HSEsol run on trisilicon tetranitride (Si3N4) (I41/amd) finished: computed max. energy gap near EF = 4.670 eV, computed ε(lowest unoccupied) − ε(highest occupied) = 4.670 eV [observed: Si3N4 (Fd-3m): band gap 4.85 eV (powder, soft X-ray emission and absorption)]
PBEsol+D3(BJ) run on rocksalt magnesium monoxide(110), 7.5 Å thin film finished: ionization potential = 4.3 eV [observed: MgO (Fm-3m): ionisation energy 6.7 eV (MIES)]
PBEsol run on ordered WGe0.5Si1.5 (Cmmm) finished: computed E_gap = 0.0 eV
PBE run on CsYCdN2 (P222) (remark: doubtful: it includes the strain energy of another functional's geometry) finished: formation energy per atom = -0.2 eV/atom
PBEsol run on Y2H6P3F3 (P321) finished: computed max. energy gap near EF = 3.068 eV, computed ε(lowest unoccupied) − ε(highest occupied) = 3.068 eV
PBEsol+D3(BJ) run on hexagonal gallium monophosphide finished: cell volume per atom = 20 Å³ per atom [observed: GaP (F-43m): volume 20.24 Å³/atom (diffraction)]
PBEsol run on gamma-nickel(110), 13.5 Å thin film finished: WF = 4.6 eV [observed: work function 5.04 eV (fcc, single crystal, (110) face, photoemission)]
r2SCAN run on wurtzite aluminum monophosphide(10-10) (P63mc), 10.0 Å thin film finished: avg. NN distance rNN = 2.318 Å, film thickness t from the outermost nuclear positions = 8.177 Å, shortest interatomic distance d_min = 2.245 Å
r2SCAN run on SnGeSi22 (P1) finished: harmonic average of the effective mass of holes over crystal directions = 0.214 m_0
PBEsol run on ordered GaAs0.8Sb0.2(11-20) (R3m), 6.1 Å thin film finished: surface energy γ = 0.7 J/m2
PBE run on B2NP(11-20) (R3m), 5.8 Å thin film finished: ionization potential = 5.4 eV
PBE run on ordered InP0.6Sb0.4(11-20) (R3m), 8.7 Å thin film finished: CBM depth below vacuum = 3.9 eV
LDA run on aluminium trichloride (AlCl3) (C2/m), nanosheet, 2 monolayers finished: CBM depth below vacuum = 2.3 eV
RPBE run on Sn2Si3C2Ge3 (Cm), In atom occupying a Sn lattice site (3-fold site), 1-in-6 replacement (remark: doubtful: it includes the strain energy of another functional's geometry) finished: substitution energy E_sub = -0.3 eV
PET-OMAD-S (machine-learned potential) run on ordered W0.6Mo0.4(110) (C2/m), 12.6 Å thin film finished: surface energy γ = 3.4 J/m2
r2SCAN run on Ge4Te3SSe4, nanosheet (remark: doubtful) finished: WF = 5.4 eV